First-principles data

| compound | space group | observed | method | bulk modulus [GPa] |
|---|---|---|---|---|
| Ca2N (dicalcium nitride) | R-3m | bulk modulus 45 GPa (synchrotron powder XRD in a diamond-anvil cell at room temperature) | r2SCAN0 | 37 |
| CsMnBr3 | P63/mmc | - | SCAN | 16 |
| CaB3O3(OH)5·4H2O | P2_1/c | - | r2SCAN+D4 | 33 |
| rutile titania | - | bulk modulus 215 GPa (rutile) | revPBE+D3 | 219 |